DFT results

Al5Ag3 (space group Cm, monoclinic) was studied in r2SCAN+rVV10, where its V/N equals 16 Å3/atom.
Ti2ZrO6 (space group C2/m, monoclinic) was studied in HSE06, where its V/N equals 11 Å3/atom.
Within r2SCAN+rVV10, Cd3PdRb (space group Imma, orthorhombic) is found to have a V/N of 28 Å3/atom.
Within r2SCAN, TaLi3O4 (space group P2/c, monoclinic) is found to have a V/N of 9 Å3/atom. Experiment gives TaLi3O4 (C2/c) a volume of 9.39 Å³/atom (diffraction).
Within PBEsol, Bi2SnHg (space group Pmmn, orthorhombic) is found to have a V/N of 29 Å3/atom.
TiSrGeO5 (space group P21/c, monoclinic) was studied in HSE06, where its V/N equals 13 Å3/atom. Measurements on it find a volume of 12.75 Å³/atom (diffraction).
Within r2SCAN, half-Heusler AgMgSb is found to have a V/N of 23 Å3/atom. As measured, AgMgSb (I-4c2) has a volume of 22.27 Å³/atom (diffraction).
Ir3Ag7 (space group Cmmm) was studied in r2SCAN, where its V/N equals 17 Å3/atom.